Simulation summary

Within PBEsol, NbHf₃C₃N (Amm2, no. 38) is found to have a DOS within ~0.2 eV of EF of 0.268 states/eV per atom. Within PET-MAD-S 1.6 (machine-learned potential), GaAlCu₂SSe₃ (P1, no. 1) (remark: without LO-TO splitting) is found to have a highest phonon wavenumber at q = 0 (without LO–TO splitting) of 396 1/cm. intermetallic MnNi₅ (P6̄2m, no. 189) ((0001)-plane biaxial strain: -2.25%, cell clamped out of plane) was studied in r2SCAN, where its DOS within ~0.2 eV of EF equals 0.924 states/eV per atom, its spin polarization near the Fermi level equals -67.77 % and its highest spin magnetic moment among all atomic sites equals 3.480 μ_B. β-TaLi₃O₄ (C2/c, no. 15) (-3% uniaxial deformation along [100], cell otherwise fixed) was studied in r2SCAN, where its calculated VBM–CBM gap equals 5.07 eV. Experiment gives unstrained TaLi3O4 (C2/c) a smallest direct gap of 4.85 eV (diffuse reflectance). intermetallic Sc₄CoCu₃ (P4/mmm, no. 123) (-3.6% isotropic strain within the (001) plane) was studied in PBEsol, where its V/N equals 15.6 Å^3/atom. polar orthorhombic ZrO₂ was studied in HSE06 (remark: doubtful), where its me* equals 2.13 m_0. Within rMGGAC, C₆H₂₃N₃NiO₇S (P1̄, no. 2) is found to have a magnetic moment per atom of 0.05 μ_B/atom. ferroelectric LiTaO3 (R3c) (+1.12% shear strain between [0001] and [11-20]) was studied in r2SCAN (remark: doubtful), where its directionally averaged hole effective mass (harmonic mean) equals 2.330 m_0. Within MACE-MPA-0 (machine-learned potential), cadmium tin magnesium selenide (Cd₂SnMg₂Se₅) (I4mm, no. 107) is found to have a G_Hill of 25.99 GPa, a modulus of elasticity (Hill average) of 67.41 GPa, a c11 of 94.63 GPa, a c12 of 42.77 GPa, a c13 of 33.27 GPa and a c33 of 91.11 GPa. lithium bismuth selenide (Li₃BiSe₄) (Cmmm, no. 65) was studied in LDA (remark: doubtful: it includes the strain energy of another functional's geometry), where its formation energy equals -0.75 eV/atom. intermetallic Ba₂In (P6̄2m, no. 189) was studied in r2SCAN+SOC, where its formation energy equals -0.41 eV/atom. Ga₂MgSiN₄ (I4̄2m, no. 121) was studied in TASK, where its directionally averaged hole effective mass (harmonic mean) equals 0.980 m_0. Within rev-vdW-DF2, CdGeCl₄ (C2/m, no. 12) is found to have a formation energy of -1.07 eV/atom. Within PET-OMat-S (machine-learned potential), TaW2Co (Fm-3m) (remark: not the ground state) is found to have a V/N of 15.4 Å^3/atom. Within RS-DDH, C6H6BrN (P21/m) (at 3 GPa) is found to have a calculated VBM–CBM gap of 5.70 eV. Within CHGNet 0.3.0 (machine-learned potential), Ti3MoRu3Co (P4mm) is found to have an incompressibility of 192 GPa.